DFT results

rVV10 run on C10H4Bi2S2 (P21/c), +1% equibiaxial strain in (001) finished: calculated E_g = 0.00 eV
r2SCAN meta-GGA run on CuMn3Ag2 (Pm) finished: formation energy = 0.04 eV/atom
GGA-PBEsol run on Zn8S3O2SeTe2 (Pmm2) finished: R(589 nm) = 20.52 %, index of refraction n for 589 nm light = 2.643, extinction coefficient at 589 nm = 0.172, index of refraction n for 193 nm light = 1.931, extinction coefficient at 193 nm = 2.183
r²SCAN+D3(BJ) run on SiCl2F3I (Cmce), at p = 0.5 GPa finished: atomic volume = 21.7 Å3/atom
LDA+SOC run on Ta2Mn3Al (P4/mmm) finished: density of states N(E) averaged over approximately E_F ± 0.2 eV = 1.088 states/eV per atom, maximum atom-resolved spin moment = 0.687 μB, highest atom-resolved orbital moment m_L in absolute value = 0.046 μB
GGA-PBEsol run on CoIn2 (Fddd), under uniaxial strain of +0.75% in the [001] direction finished: atomic volume = 17.7 Å3/atom; vs experiment: unstrained CoIn2 (Fddd): volume 18.46 Å³/atom (diffraction)
HSE06 hybrid DFT run on ZrMnPd6 (P4/mmm), cell parameters taken from TaMnPd6 finished: calculated E_g = 0.00 eV
r2SCAN meta-GGA run on Fe4CoRh (F-43m) finished: single-crystal elastic constant C44 = 71.48 GPa, maximum atom-resolved spin moment = 2.891 μB, ν_VRH = 0.316, longitudinal sound speed in the polycrystalline material = 5.709 km/s, polycrystalline shear wave velocity = 2.962 km/s, elastic Debye temperature θ_D = 425.0 K
HSE06 hybrid DFT run on V4InC2As (P-6m2) finished: lowest q = 0 optical phonon frequency ν_opt (minus sign if imaginary) = 81.20 cm^-1
r2SCAN meta-GGA run on ScPtAu2 (P4/mmm), cell parameters taken from ScPtPd2 finished: mean distance to the closest neighbouring atom = 2.808 Å, average Au-site bond length (12 nearest neighbors) = 2.811 Å
r2SCAN meta-GGA run on ordered Ga0.625Al0.375As (R3m) finished: atomic volume = 22.8 Å3/atom
LDA (VWN) run on Ti2Cr (I4/mmm), -1.5% equibiaxial strain in (001) finished: density of states N(E) averaged over approximately E_F ± 0.2 eV = 1.759 states/eV per atom, average v_F = 2.381 10⁵ m/s
MACE-MPA-0 (machine-learned potential) run on MoFe3B4 (Cm) finished: bulk modulus B_0 = 235 GPa
r2SCAN meta-GGA run on Y2NiGa (P4/mmm) finished: ρ_calc = 6.047 g/cm^3, mean distance to the closest neighbouring atom = 2.977 Å, cell parameter a = 3.445 Å, c = 7.085 Å, average Y-site bond length (14 nearest neighbors) = 3.212 Å
r²SCAN+rVV10 run on NbW3S4Se4 (P-6m2) finished: density of states N(E) averaged over approximately E_F ± 0.4 eV = 0.208 states/eV per atom
HSE06+D3 run on CO2 (Pbcn), at 2 GPa finished: d_max from O to its first coordination shell = 1.161 Å